Formula & Space group & System & experiment & Method & Remark & Result \\
\hline
(010)-oriented Fe3Co surface & Cmmm, No. 65 & film 8.1 angstroms in thickness & - & GGA-PBEsol & - & work function Φ 4.9 eV \\
Ag2O & - & (111) film, about 8 Å thick, with Se for the outermost O & - & DFT-LDA & - & VBM depth below vacuum 5.5 eV \\
(0001)-oriented hcp Cu surface & - & film 4.1 angstroms in thickness & Cu (Fm-3m): mean surface energy = 1.7 J/m² (solid-vapor) & MEAM (force field) & - & surface energy per unit area 1.1 J/m^2 \\
fluorite-type PtSn2 & - & neutral vacant Sn site, simulation box of 24 atoms & - & r²SCAN & doubtful & electronic density of states near the Fermi level (within about 0.4 eV) 0.328 states/eV per atom \\
(100)-oriented HfNi2Si2 surface & I4/mmm, No. 139 & film 7.4 angstroms in thickness & - & MACE-MPA-0 (machine-learned potential) & - & surface energy per unit area 2.1 J/m^2 \\
rock-salt PbTe & Fm-3m & (110) surface, 9.1 Å film & - & GGA-PBEsol & - & average nearest-neighbor distance 3.040 Å; slab thickness between the outermost nuclei 7.102 Å; min. internuclear distance 3.033 Å \\
(0001)-oriented 4H-Ge surface & - & 6.7 Å film with H-terminated surfaces & - & r²SCAN & - & E_vac − E_CBM 3.9 eV \\
In5GaTe6 & - & sheet & - & GGA-PBEsol & - & formation enthalpy -0.3 eV/atom \\
TaWN2 & Pmc2_1, No. 26 & C at the N position (next to 4 Ta and 2 W), 12.5% C doping & - & GGA-PBE & - & electronic density of states near the Fermi level (within about 0.4 eV) 0.333 states/eV per atom \\
In6P3Sb2As & Cm & (010) surface, 19.5 Å film & - & GGA-PBEsol & - & average nearest-neighbor distance 2.594 Å; slab thickness between the outermost nuclei 18.42 Å; min. internuclear distance 2.514 Å \\
(001)-oriented tetragonal CsO2 surface & I4/mmm, No. 139 & film 7.1 angstroms in thickness & - & GGA-PBE & - & electronic density of states near the Fermi level (within about 0.2 eV) 2.294 states/eV per atom \\
K2HgO2 & I4/mmm & (100) surface, 7.8 Å film & - & PET-OMat-S (machine-learned potential) & - & surface energy per unit area 0.3 J/m^2 \\
(110)-oriented ZrMnAuIn surface & P4mm, No. 99 & film 7.4 angstroms in thickness & - & GGA-PBE & - & electronic density of states near the Fermi level (within about 0.2 eV) 0.888 states/eV per atom; spin polarization P close to the Fermi level -32.20 %; highest spin magnetic moment among all atomic sites 3.698 μ_B \\
3R-MoTe2 & R3m & sheet, 2 layers & MoTe2 (P63/mmc): electron affinity = 4.14 eV (film, 5.6 nm, UPS valence edge combined with the Tauc gap) & DFT-LDA & doubtful & E_vac − E_CBM 4.0 eV \\
Nb2AlC MAX phase & - & neutral antisite Al on the C sublattice, biaxial ε∥ = -0.75%, (0001) plane in the ordered lattice's basis, cell size 32 atoms, μi at pure-element values & - & PET-OMAD-S (machine-learned potential) & - & formation enthalpy 5.6 eV \\
GeBi2Te4 & - & Br substituting for Te (next to 6 Bi) in a sheet, under +3% of biaxial strain in its plane, 6.25% Br & - & r2SCAN+rVV10 & doubtful & work function Φ 4.3 eV \\
(001)-oriented ordered Ge0.5Si0.5O2 surface & P2_1, No. 4 & film 21.4 angstroms in thickness & - & GGA-PBE & - & average nearest-neighbor distance 1.673 Å; slab thickness between the outermost nuclei 21.11 Å; min. internuclear distance 1.634 Å \\
InGa & Pm-3m & - & - & GGA-PBEsol & doubtful & electronic density of states near the Fermi level (within about 0.4 eV) 0.478 states/eV per atom \\
ScNbAlGaSb2 & Cm & - & - & GGA-PBEsol & - & mass per unit volume 6.843 g/cm^3; average nearest-neighbor distance 2.807 Å; lattice constant a 7.882 Å; unit-cell edge length b 7.902 Å; lattice parameter c 7.707 Å; lattice angle β of the conventional cell 104.8 ° \\
MnP-type CrP & Pnma & - & - & GGA-PBE & - & electronic density of states near the Fermi level (within about 0.2 eV) 0.874 states/eV per atom \\
ZnF2 & - & (001) surface slab, ~8 Å thick & - & HSE06@PBE & - & VBM depth below vacuum 9.5 eV \\
(100)-oriented BiSi2TaO8 surface & I-4m2, No. 119 & film 10.3 angstroms in thickness & - & DFT-LDA & - & VBM depth below vacuum 6.9 eV \\
(11-20)-oriented AuCu surface & P-6m2, No. 187 & film 4.3 angstroms in thickness & - & EAM (force field) & - & surface energy per unit area 1.7 J/m^2 \\
B20 NiSi & P213 & Bi substituting for Si, 6.25% Bi & - & GGA-PBEsol & - & lattice constant a 4.585 Å; mean distance between the dopant and its 7 nearest neighbours 2.787 Å; relative change in mean atomic volume 6.485 % \\